Calculated properties

Within r2SCAN meta-GGA, Pb substituting for Ga (site 4 of 6) in a sheet of Ga3SeS2 (1 in 18) is found to have a lattice constant a of 3.721 Å, a lattice constant b of 19.08 Å, a height between the outermost atoms of 4.898 Å, a mean distance from the doped site to its 4 nearest neighbours of 2.721 Å and a change in area per atom of 1.912 %.
Within r2SCAN meta-GGA, gold substituting for platinum in rhombohedral Pt₂Te₃ in R3̄c, rhombohedral (1-in-12 replacement) is found to have a lattice constant a of 6.937 Å, a lattice constant c of 18.20 Å, a mean distance from the doped site to its 6 nearest neighbours of 2.856 Å and a change in volume per atom of 0.846 %.
Within r2SCAN meta-GGA, hexagonal Ni₃InSn₅ in P6/mmm, hexagonal is found to have a lattice constant a of 5.170 Å and a lattice constant c of 8.111 Å.
triclinic La₆Sn₂Te₃S in P1̄, triclinic was studied in r2SCAN meta-GGA, where its lattice constant a equals 4.562 Å, its lattice constant b equals 9.140 Å and its lattice constant c equals 10.23 Å.
Within DFT (PBEsol), EuGa2Al2 in I4/mmm is found to have a lattice constant a of 4.221 Å and a lattice constant c of 10.90 Å. Experimentally, EuGa2Al2 (I4/mmm) has a = 4.33, c = 10.925 Å (tetragonal ordered BaAl4-type, Al on 4d and Ga on 4e, 90 K, single crystal X-ray diffraction).
Within r2SCAN meta-GGA, hexagonal NaAlPH in P6₃mc, hexagonal is found to have a lattice constant a of 3.858 Å and a lattice constant c of 10.75 Å.
Pb substituting for In in InSbF6 in C2/m (1 in 4) was studied in r2SCAN meta-GGA (remark: doubtful: the cells may differ in a second way, such as a distortion that only some of them made, so their differences needn't come from the stated change), where its lattice constant a equals 9.732 Å, its lattice constant b equals 6.350 Å, its lattice constant c equals 5.548 Å and its change in volume per atom equals 0.692 %.
Within r2SCAN meta-GGA, lead substituting for bismuth (9-fold site) in tetragonal Ba₁₀Bi₄O₃ in I4/mmm, tetragonal (1-in-8 replacement) is found to have a lattice constant a of 5.398 Å, a lattice constant c of 40.62 Å, a mean distance from the doped site to its 9 nearest neighbours of 3.713 Å and a change in volume per atom of 0.938 %.